DFT results

r2SCAN predicts that Y2Cu2In (P4/mbm) has a Drude plasma frequency in the a direction of 3.3 eV and a plasma frequency ω<sub>p</sub> along c of 5.0 eV.
HSE06 + spin-orbit coupling gives electrons in SiO2 (P6222) a S (900 K, doping 1e+18 cm⁻³) of -553 uV/K, a S (900 K, doping 1e+19 cm⁻³) of -356 uV/K and a S (900 K, doping 1e+20 cm⁻³) of -171 uV/K.
HSE06 + spin-orbit coupling predicts that mobile electrons in O1 Sc2 Se2 (C2/m, monoclinic) has a (PF/τ)_max (300 K) of 5.9 ×10¹⁰ W/(m K² s), a (PF/τ)_max (600 K) of 16 ×10¹⁰ W/(m K² s) and a (PF/τ)_max (900 K) of 27 ×10¹⁰ W/(m K² s).
r2SCAN + spin-orbit coupling predicts that free holes in Ca3 O12 Sn4 Sr1 (Pm, monoclinic) has a (PF/τ)_max (300 K) of 10 ×10¹⁰ W/(m K² s), a (PF/τ)_max (600 K) of 16 ×10¹⁰ W/(m K² s) and a (PF/τ)_max (900 K) of 18 ×10¹⁰ W/(m K² s).
HSE06 + spin-orbit coupling gives free holes in Al1 Cd1 S1 Sb1 (R3m, rhombohedral) a S (300 K, doping 1e+18 cm⁻³) of 375 uV/K, a S (300 K, doping 1e+19 cm⁻³) of 190 uV/K, a S (300 K, doping 1e+20 cm⁻³) of 70 uV/K and a S (300 K, doping 1e+21 cm⁻³) of 26 uV/K.
HSE06 + spin-orbit coupling predicts that free holes in double perovskite Ca<sub>2</sub>InNbO<sub>6</sub> has a (PF/τ)_max (300 K) of 22 ×10¹⁰ W/(m K² s), a (PF/τ)_max (600 K) of 25 ×10¹⁰ W/(m K² s) and a (PF/τ)_max (900 K) of 24 ×10¹⁰ W/(m K² s).
r2SCAN predicts that Ba<sub>3</sub>(PO<sub>4</sub>)<sub>2</sub> (barium phosphate) (P2<sub>1</sub>/c, monoclinic) (remark: has imaginary modes; without LO-TO splitting) has a highest-frequency Γ mode without LO–TO splitting of 1076 1/cm. Experiment gives Ba3(PO4)2 (R-3m) a highest zone-centre phonon of 1043 cm⁻¹ (powder, Raman).
HSE06 + spin-orbit coupling gives Cu2 Ga1 In1 Se2 Te2 (C2, monoclinic) a thermopower S (undoped, T = 600 K) of -456 uV/K and a thermopower S (undoped, T = 900 K) of -309 uV/K.
r2SCAN gives InSn(BF4)F2 (C2) a Kurtz–Perry effective second-harmonic generation coefficient d<sub>KP</sub> of 1.90 pm/V, a maximum second-order NLO coefficient d for co-polarized fundamental and SH waves of 3.66 pm/V and a Miller's delta of 0.531 pm/V.
r2SCAN gives PbAlIO6 (P312) (at 600 K) an a-axis lattice thermal conductivity of a single 100 nm grain of 2.9 W/m·K, a phonon thermal conductivity in the b direction inside one 100 nm grain of 2.9 W/m·K and a lattice thermal conductivity κ<sub>L</sub> of an individual 100 nm crystallite along the c axis of 1.3 W/m·K.
r2SCAN predicts that CaLa2ZrO6 (R3) (at 600 K) has a lattice thermal conductivity (κ<sub>l</sub>) along [100] of 2.6 W/m·K, a lattice thermal conductivity κ<sub>l</sub> in the b direction of 2.6 W/m·K and a lattice thermal conductivity along the c axis of 2.2 W/m·K.
r2SCAN+rVV10 predicts that rock-salt PbTe (Fm-3m) has an average linear thermal expansion coefficient at 300 K of 20.0 10⁻⁶/K, a Gruneisen constant at 300 K of 2.22, a rate of pressure rise with temperature at constant volume at 300 K of 2.7 MPa/K, a zero-point volume expansion of 0.30 % of volume, a volume V at T = 300 K of 34.83 Å3/atom and a theoretical density at a temperature of 300 K of 7.98 g cm⁻³. As measured, it has a linear thermal expansion coefficient of 20.4 10⁻⁶/K (303 K), a Grüneisen parameter of 2 (approximate value), a volume of 33.36 Å³/atom (120 K, diffraction) and a density of 8.16 g/cm³ (given as specific gravity).